Simulation summary

Experiment gives TiCu (P4/nmm) at ambient pressure a volume of 14.22 Å³/atom (diffraction). According to DFT-r2SCAN, gamma-TiCu in P4/nmm (under an applied pressure of 6 GPa) has a volume of 13.6 Å³ per atom.
Experiment gives unstrained SnO2 (rutile, P42/mnm) an electron mobility of 250 cm²/(V s). According to PBEsol on HSE06 bands with spin–orbit coupling, rutile SnO2 in P42/mnm (-0.8% biaxial strain in the (001) plane) has an electron mobility at 300 K (mean over directions) of 335.6 cm²/(V s), an electron mobility at 300 K (in the strained plane, on average) of 286.4 cm²/(V s) and an electron mobility at 300 K (normal to the strained plane) of 433.8 cm²/(V s).
According to PBE+D3(BJ), BaAlSi in P-6m2 (in the BaAlGe lattice) has a bulk modulus of 43 GPa.
According to DFT-PBEsol, InGaP₂ in P3m1 (+2.4% uniaxial strain parallel to [0001]) has a bulk modulus of 68 GPa.
At the RPBE level, B1 YSb (remark: without LO-TO splitting) shows a top optical phonon of 152 cm⁻¹.
According to PET-MAD-S 1.6 (machine-learned potential), Zr₂N₂S in P-3m1 has an energy of formation of -2.02 eV per atom.
According to DFT (LDA), K2Li2TeS in Imma has a shear modulus (Hill average) of 15.06 GPa, a Young's modulus (Hill average) of 38.04 GPa, a highest zone-centre vibration of the computed cell of 394.0 cm⁻¹, an energy of mixing from KLiTe and KLiS in the P4/nmm structure of 31.21 meV/atom, a Poisson's ratio (Hill average) of 0.263 and a longitudinal speed of sound in a polycrystal of 4.013 km/s.
When CdS (greenockite, P63mc) is measured, the bulk modulus is 62.7 GPa (single crystal, 298 K, adiabatic). At the DFT-PBEsol level, zinc-blende CdS in F-43m shows a bulk modulus of 61 GPa.
As measured, Cu2O (Pn-3m) at ambient pressure has a volume of 12.96 Å³/atom (diffraction). According to MACE-MPA-0 (machine-learned potential), cuprite (Cu₂O) (under an applied pressure of 10 GPa) has a volume of 12.3 Å³ per atom.
As measured, unstrained Mg (hcp, P63/mmc) has a highest zone-centre phonon of 7.23 THz (290 K, Γ3+ mode, from force-constant fit to measured phonon data). At the DFT-PBE level, hcp Mg (+3% isotropic strain within the (10-10) plane) (remark: without LO-TO splitting) shows a top optical phonon of 245 cm⁻¹.
At the GLLB-SC level, ZnSiN₂ in P3m1 (+1% isotropic strain within the (10-10) plane) shows a hole mass (harmonic mean over directions) of 0.803 m_e.
According to DFT-PBE, AgAuSn in R3m has a density of states within about 0.2 eV of the Fermi level of 0.325 states/eV per atom and a mean Fermi velocity of 9.113 10⁵ m/s.
Measurements on MgZnO2 (alloy, P63mc) find a band gap of 4.5 eV (film). At the GW (G0W0@PBE) level, MgZnO2 in P-6m2 (-1% biaxial strain in the (0001) plane) shows a calculated smallest direct gap of 3.826 eV.
According to PET-MAD-S 1.6 (machine-learned potential), In₃AlN₄ in P3m1 has a volume of 14.2 Å³ per atom.
According to DFT-PBEsol, zinc-blende ZnS in F-43m has a highest zone-centre vibration of the computed cell of 323.5 cm⁻¹.
At the DFT (LDA) level, hexagonal NiS (under an applied pressure of 15 GPa) shows a density of states within about 0.2 eV of the Fermi level of 0.548 states/eV per atom and a mean Fermi velocity of 3.848 10⁵ m/s.
According to PBEsol on HSE06 bands with spin–orbit coupling, rutile GeO₂ in P4₂/mnm (-3.6% isotropic strain within the (001) plane) has an electron mobility at 300 K (mean over directions) of 415.7 cm²/(V s), an electron mobility at 300 K (in the strained plane, on average) of 360.7 cm²/(V s) and an electron mobility at 300 K (normal to the strained plane) of 525.6 cm²/(V s).
At the r2SCAN+rVV10 level, Y₂SbP in P4/mmm (remark: doubtful: it includes the strain energy of another functional's geometry) shows an energy of mixing from YSb and YP in the Fm-3m structure of 117.1 meV/atom.
At the DFT-PBEsol level, GaBNP in P3m1 shows a bulk modulus of 167 GPa.
At the AM05 level, ZrS in P4/nmm (shear strain of +4.5% between the [100] and [001] directions) shows a density of states within about 0.2 eV of the Fermi level of 0.652 states/eV per atom, an energy relative to the unstrained cell of 3.683 meV/atom and a shear stress of 1.632 GPa.
According to DFT-PBEsol, Ga₂AlAs₃ in I-4m2 (+1.5% uniaxial strain parallel to [100]) (remark: without LO-TO splitting) has a top optical phonon of 367 cm⁻¹.
In experiments on YTaO4 (P2/c), the optical gap is 5.1 eV (at an unstated temperature, from absorption and luminescence, on a powder). At the HSEsol level, M'-YTaO₄ in P2/c shows a calculated band gap of 5.52 eV.
At the DFT-PBEsol level, AlBP₂ in P-4m2 shows a volume of 15.7 Å³ per atom.
At the PET-OMat-S (machine-learned potential) level, TiAgCu₂ in I-4m2 shows a shear modulus (Hill average) of 31.04 GPa, a Young's modulus (Hill average) of 86.03 GPa, an elastic constant C11 of 139.4 GPa, an elastic constant C12 of 126.0 GPa, an elastic constant C13 of 113.0 GPa and an elastic constant C33 of 147.2 GPa.